Simulation summary

hexagonal SrIn<sub>2</sub> (P6<sub>3</sub>/mmc) (under uniaxial strain of -1% in the [1-100] direction) was studied in PW91, where its DOS within ~0.2 eV of E<sub>F</sub> equals 0.167 states/eV per atom.

tetragonal SrCo<sub>2</sub>P<sub>2</sub> (I4/mmm) was studied in DFT (PBE), where its DOS within ~0.2 eV of E<sub>F</sub> equals 0.694 states/eV per atom, its DOS spin polarization near E<sub>F</sub> equals 32.70 % and its maximum site-projected spin moment equals 0.334 μ_B.

cubic PtCuCo (F-43m) was studied in DFT (PBEsol), where its DOS within ~0.2 eV of E<sub>F</sub> equals 1.156 states/eV per atom, its avg. Fermi velocity v<sub>F</sub> equals 2.345 10⁵ m/s, its DOS spin polarization near E<sub>F</sub> equals -73.20 % and its maximum site-projected spin moment equals 1.960 μ_B.

Within MS2, rhombohedral CoCu (R-3m) (under uniaxial strain of -0.75% in the [11-20] direction) is found to have a DOS within ~0.2 eV of E<sub>F</sub> of 0.462 states/eV per atom, an avg. Fermi velocity v<sub>F</sub> of 5.780 10⁵ m/s, a DOS spin polarization near E<sub>F</sub> of -32.77 % and a maximum site-projected spin moment of 1.811 μ_B.

Within DFT (LDA), Ca2TiCrO6 (P4/mmm) is found to have a DOS within ~0.2 eV of E<sub>F</sub> of 0.309 states/eV per atom, a DOS spin polarization near E<sub>F</sub> of 89.54 % and a maximum site-projected spin moment of 1.646 μ_B.

Within DFT (PBE), hexagonal TiCuSn (P6<sub>3</sub>mc) (remark: doubtful) is found to have a DOS within ~0.2 eV of E<sub>F</sub> of 0.593 states/eV per atom.

Within DFT (PBEsol), monoclinic HfZrTi<sub>2</sub>Si<sub>4</sub> (Pm) ((001) plane strained biaxially by -0.5%) is found to have a DOS within ~0.2 eV of E<sub>F</sub> of 0.300 states/eV per atom.

Within AM05, monoclinic PtCoGeSi (P2<sub>1</sub>/m) is found to have a DOS within ~0.2 eV of E<sub>F</sub> of 0.230 states/eV per atom.

tetragonal KAg<sub>2</sub>BN<sub>2</sub> (I4/mmm) was studied in WC (remark: doubtful), where its DOS within ~0.2 eV of E<sub>F</sub> equals 0.083 states/eV per atom.

Within DFT (r2SCAN), trigonal VMoP<sub>2</sub> (P3m1) is found to have a DOS within ~0.2 eV of E<sub>F</sub> of 0.525 states/eV per atom.

3R-niobium diselenide was studied in PBE+D3(BJ), where its DOS within ~0.2 eV of E<sub>F</sub> equals 0.870 states/eV per atom, its avg. Fermi velocity v<sub>F</sub> equals 2.613 10⁵ m/s, its intraband plasma frequency ω<sub>p</sub> (isotropic average) equals 3.059 eV, its in-plane Drude plasma frequency equals 3.440 eV, its Drude plasma energy ħω_p along the c axis equals 2.099 eV and its directionally averaged resistivity–mean free path product equals 15.99 10⁻¹⁶ Ω m². Experiment gives NbSe2 (P63/mmc) a plasma energy of 2.71 eV (in the basal plane, from the integrated optical conductivity, on a single crystal), a plasma energy of 2.71 eV (in the basal plane, conductivity sum rule to 8) and a plasma energy of 1.21 eV (along c, conductivity sum rule to 8).

tetragonal Ge<sub>2</sub>SiC (P-4m2) ((001) plane strained biaxially by -2%) was studied in GFN1-xTB (tight binding), where its DOS within ~0.2 eV of E<sub>F</sub> equals 0.106 states/eV per atom, its E(ε) − E(0) equals 7.510 meV per atom and its ⟨σ<sub>∥</sub>⟩ (tension positive) equals -3.395 GPa.

tetragonal Sr<sub>2</sub>TiRuO<sub>6</sub> (P4/mmm) (under uniaxial strain of +1.5% in the [100] direction) was studied in DFT (PBEsol), where its DOS within ~0.2 eV of E<sub>F</sub> equals 0.367 states/eV per atom.

Within DFT (PBEsol), rhombohedral NaLi<sub>6</sub>Sc (R-3m) is found to have a DOS within ~0.2 eV of E<sub>F</sub> of 0.825 states/eV per atom.

orthorhombic SiSn (Pmma) was studied in PBE+SOC (remark: doubtful: the k-mesh, or the interpolation on it, may be too coarse), where its DOS within ~0.2 eV of E<sub>F</sub> equals 0.378 states/eV per atom and its avg. Fermi velocity v<sub>F</sub> equals 10.05 10⁵ m/s.

cubic YNbFe<sub>4</sub> (F-43m) was studied in DFT (r2SCAN), where its DOS within ~0.2 eV of E<sub>F</sub> equals 0.594 states/eV per atom, its DOS spin polarization near E<sub>F</sub> equals 1.48 % and its maximum site-projected spin moment equals 2.300 μ_B.

Within PW91, tetragonal Hf<sub>2</sub>TiCN<sub>2</sub> (I4mm) ((001) plane strained biaxially by +0.5%) is found to have a DOS within ~0.2 eV of E<sub>F</sub> of 0.323 states/eV per atom.

Within DFT (PBEsol), orthorhombic PVTe<sub>4</sub> (Cmmm) (under an applied pressure of 0.5 GPa) is found to have a DOS within ~0.2 eV of E<sub>F</sub> of 0.860 states/eV per atom, a DOS spin polarization near E<sub>F</sub> of 37.46 % and a maximum site-projected spin moment of 1.300 μ_B.

hcp Cu (P63/mmc) was studied in WC, where its DOS within ~0.2 eV of E<sub>F</sub> equals 0.337 states/eV per atom and its avg. Fermi velocity v<sub>F</sub> equals 9.459 10⁵ m/s.

CsCl-type LaHg was studied in AM05, where its DOS within ~0.2 eV of E<sub>F</sub> equals 1.461 states/eV per atom and its avg. Fermi velocity v<sub>F</sub> equals 3.076 10⁵ m/s.

cubic Mo<sub>2</sub>Co (Fm-3m) (under an applied pressure of 10 GPa) was studied in DFT (r2SCAN), where its DOS within ~0.2 eV of E<sub>F</sub> equals 1.206 states/eV per atom and its avg. Fermi velocity v<sub>F</sub> equals 3.490 10⁵ m/s.

Within LAK, Pt4SiGe3 (Pm) is found to have a DOS within ~0.2 eV of E<sub>F</sub> of 0.225 states/eV per atom.

Within revTPSS, orthorhombic IrPt<sub>2</sub> (Immm) (biaxially strained by +3% in the (001) plane, cell otherwise fixed) (remark: doubtful: the average over energy may be far from the value at the Fermi level itself, and can even change the other way) is found to have a DOS within ~0.2 eV of E<sub>F</sub> of 1.838 states/eV per atom.

monoclinic CrBiMoSb<sub>3</sub> (Pm) (under uniaxial strain of +2.4% in the [100] direction) was studied in DFT (LDA), where its DOS within ~0.2 eV of E<sub>F</sub> equals 0.964 states/eV per atom, its DOS spin polarization near E<sub>F</sub> equals -19.80 % and its maximum site-projected spin moment equals 2.486 μ_B.

trigonal RhCo<sub>4</sub>Ni (P3m1) was studied in BLYP, where its DOS within ~0.2 eV of E<sub>F</sub> equals 1.227 states/eV per atom, its DOS spin polarization near E<sub>F</sub> equals -48.06 % and its maximum site-projected spin moment equals 1.698 μ_B.

Within AM05, tetragonal Pd<sub>5</sub>InAs (P4/mmm) (biaxially strained by +2% in the (001) plane, cell otherwise fixed) is found to have a DOS within ~0.2 eV of E<sub>F</sub> of 0.208 states/eV per atom.

monoclinic Ni<sub>4</sub>AgCuBi<sub>2</sub> (Pm) (cell parameters taken from Ni<sub>4</sub>AgCuSn<sub>2</sub>) was studied in DFT (PBEsol), where its DOS within ~0.2 eV of E<sub>F</sub> equals 0.663 states/eV per atom.

monoclinic divanadium hydride (V<sub>2</sub>H) (C2/m) ((001) plane strained biaxially by +1.5%) was studied in DFT (PBEsol), where its DOS within ~0.2 eV of E<sub>F</sub> equals 0.717 states/eV per atom and its avg. Fermi velocity v<sub>F</sub> equals 3.379 10⁵ m/s.

YHfNbAl (Pmm2) was studied in LAK, where its DOS within ~0.2 eV of E<sub>F</sub> equals 1.061 states/eV per atom and its avg. Fermi velocity v<sub>F</sub> equals 2.765 10⁵ m/s.

Within DFT (r2SCAN), orthorhombic AlInAu<sub>2</sub>Sb<sub>4</sub> (P222) is found to have a DOS within ~0.2 eV of E<sub>F</sub> of 0.474 states/eV per atom.

Within DFT (LDA), trigonal InGa<sub>3</sub>N<sub>3</sub>Sb (P3m1) ((0001) plane strained biaxially by -2.4%) is found to have a DOS within ~0.2 eV of E<sub>F</sub> of 0.115 states/eV per atom, an E(ε) − E(0) of 19.00 meV per atom and a ⟨σ<sub>∥</sub>⟩ (tension positive) of -8.807 GPa.

Within DFT (LDA), orthorhombic SbBN<sub>2</sub> (Pmmn) (under an applied pressure of 4.5 GPa) is found to have a DOS within ~0.2 eV of E<sub>F</sub> of 0.293 states/eV per atom.